## AuBi4Pd2(10-11) surface [R-3m, no. 166], 7.8 Å thin film
HSE06 results
density of electronic states g(E) within roughly 0.2 eV on either side of the Fermi level: 0.249 states/eV per atom

## In4Pd3Pt [R3, no. 146]
HSE12 results
density of electronic states g(E) within roughly 0.4 eV on either side of the Fermi level: 0.227 states/eV per atom

## Zr2Al2Si2C5 [R-3m], B substituting for C (4-fold site), 1 in 15
MS-PBEl results
substitutional energy: 1.67 eV

## Ru3V(111) surface [Pm-3m, no. 221], 8.7 Å thin film
HSE06 results
remark: doubtful: it includes the strain energy of another functional's geometry
specific surface energy: 2.29 J/m^2

## PbSe2 [I4/mcm], Au substituting for Pb, 1 in 8
PBEsol results
remark: doubtful
substitutional energy: 1.75 eV

## CrGe [P6/mmm], (10-10) surface, 18.6 Å film
HISS results
remark: doubtful: it includes the strain energy of another functional's geometry
specific surface energy: 1.82 J/m^2

## CdHg3STe3 [Amm2, no. 38]
HSE06 results
heat of formation: -0.34 eV per atom

## hexagonal LiO [P63/mmc], Ag substituting for Li (site 2 of 2), 1 in 16
vdW-DF3-opt2 results
calculated maximum gap around the Fermi energy: 1.039 eV
calculated E_LUMO − E_HOMO: 1.039 eV
experiment: undoped LiO (P63/mmc): optical gap 3.0 eV (powder, 295 K, UV/Vis diffuse reflectance)

## CoCu2Al, (11-20) film, about 8 Å thick, with Sn for the outermost Al
PBEsol results
calculated energy gap: 0.00 eV

## HgISbTe(010) surface [Cm, no. 8], 8.5 Å thin film
revTPSS results
calculated energy gap: 1.10 eV

## VMo3 [Fm-3m], (110) surface, 4.4 Å film
LDA results
remark: doubtful: it includes the strain energy of another functional's geometry
specific surface energy: 3.30 J/m^2

## Pt3S2Se8Sn2 [P3m1, no. 156], phosphorus atom occupying a sulfur lattice site (PS) (next to 3 Pt), substituted fraction x = 1/6
rVV10 results
density of electronic states g(E) within roughly 0.4 eV on either side of the Fermi level: 0.213 states/eV per atom

## O6PdSr2Te [C2/m, no. 12], selenium atom occupying a tellurium lattice site (SeTe), 16.7% Se doping
PBEsol results
calculated maximum gap around the Fermi energy: 1.224 eV
calculated E_LUMO − E_HOMO: 1.224 eV

## LuAlH4F2 [I4/mmm]
PBEsol+D3(BJ) results
heat of formation: -1.40 eV per atom

## CCo3CuLa [P6/mmm, no. 191], boron atom occupying a carbon lattice site (BC), substituted fraction x = 1/6
SCAN+rVV10 results
remark: doubtful: it includes the strain energy of another functional's geometry
substitutional energy: -0.41 eV

## Ag4Cu [C2/c], (001) surface, 9.2 Å film
r2SCAN+rVV10 results
density of electronic states g(E) within roughly 0.2 eV on either side of the Fermi level: 0.303 states/eV per atom

## Ag2HgI4 (silver tetraiodomercurate) [I-4, no. 82], neutral missing silver atom (VAg) (site 1 of 2), 35-site supercell, all Δμ = 0 relative to the elemental phases
PBEsol results
defect formation enthalpy ΔHf: 0.77 eV

## NbRu3Ti2(101) surface [P4/mmm, no. 123], 8.7 Å thin film
HSE06 results
remark: doubtful: it includes the strain energy of another functional's geometry
specific surface energy: 2.95 J/m^2

## Al2CNb3(001) surface [P4132, no. 213], 5.3 Å thin film
PBEsol results
electron work function: 3.88 eV

## AlCNbZr(11-20) surface [P-3m1, no. 164], 8.0 Å thin film
r2SCAN+rVV10+SOC results
density of electronic states g(E) within roughly 0.2 eV on either side of the Fermi level: 0.602 states/eV per atom

## Au2CaMg(10-10) surface [R-3m, no. 166], 9.4 Å thin film
HSE06 results
electron work function: 3.24 eV

## As2BaO8Zr [C2/m, no. 12]
MACE-MPA-0 (machine-learned potential) results
cell volume per atom: 17.0 Å3/atom

## CoNb2Si2(001) surface [C2/m, no. 12], 15.9 Å thin film
r2SCAN results
density of electronic states g(E) within roughly 0.2 eV on either side of the Fermi level: 0.551 states/eV per atom

## NbW3Se4Te4 [P3m1], neutral W-on-Se antisite (site 2 of 4), 36-atom cell, from the pure elements
HSE06 results
remark: doubtful: it includes the strain energy of another functional's geometry
defect formation enthalpy ΔHf: 5.59 eV